| Crystal | Space group | Case | Theory | Remark | Result | measured |
|---|---|---|---|---|---|---|
| hexagonal KCoNiIn9 | P-6m2 | biaxially strained by -2.4% in the (10-10) plane | PBEsol | - | volume 22.4 Å³ per atom | - |
| trigonal ordered InP0.5As0.5 | P3m1 | - | PET-OMAD-S (machine-learned potential) | - | bulk modulus 59 GPa | - |
| monoclinic AlB7N6P2 | Pm | under 1 GPa | GFN1-xTB (tight binding) | - | density of states within about 0.4 eV of the Fermi level 0.180 states/eV per atom | - |
| orthorhombic CaPbZr2O6 | Amm2 | under 16 GPa | HSE06@PBE | - | calculated band gap 3.99 eV | - |
| monoclinic TaSnS4 | P2/m | at the lattice parameters of TaPtS4 | optB86b-vdW | - | density of states within about 0.2 eV of the Fermi level 0.389 states/eV per atom | - |
| monoclinic ordered W0.75Mo0.25Ge0.5Si1.5 | C2/m | - | PBEsol | doubtful: it includes the strain energy of another functional's geometry | energy of formation -0.36 eV per atom | - |
| hexagonal Sc2CO | P-6m2 | - | MACE-MPA-0 (machine-learned potential) | - | volume 13.8 Å³ per atom | - |
| orthorhombic Ba2SiO4 | Pnma | - | HSE06@PBE | - | calculated band gap 6.60 eV | - |
| rhombohedral Ge3Bi2Te6 | R3m | biaxially strained by -0.5% in the (0001) plane | r2SCAN+rVV10 | - | density of states within about 0.4 eV of the Fermi level 0.254 states/eV per atom; energy relative to the unstrained cell 0.400 meV/atom; mean in-plane stress, positive in tension -0.354 GPa | - |
| triclinic Au4MnWO6 | P-1 | - | PBE+U | - | volume 16.9 Å³ per atom | - |
| Pt2Ni2SiGe3 | Pm | - | PET-OMat-S (machine-learned potential) | - | shear modulus (Hill average) 54.61 GPa; Young's modulus (Hill average) 145.4 GPa | - |
| trigonal Ga2BAs3 | P3m1 | biaxially strained by +1% in the (0001) plane | PBE | - | lowest optical phonon at the zone centre (negative if imaginary) 55.96 cm⁻¹ | - |
| rutile hafnium oxide | - | - | PBE | - | volume 12.7 Å³ per atom | HfO2 (P21/c): volume 11.53 Å³/atom (diffraction) |
| TlCl | Fm-3m | +2.25% uniaxial strain along [001] | GW (G0W0 from PBE) | - | calculated band gap 4.00 eV | unstrained TlCl (Pm-3m): band gap 3.2 eV (single crystal, luminescence excitation spectra) |
| monoclinic CdCrO2 | P2_1/m | - | PBEsol | - | net moment 0.87 μB per atom | - |
| trigonal TaWS3Te | P3m1 | - | WC | - | density of states within about 0.2 eV of the Fermi level 0.431 states/eV per atom | - |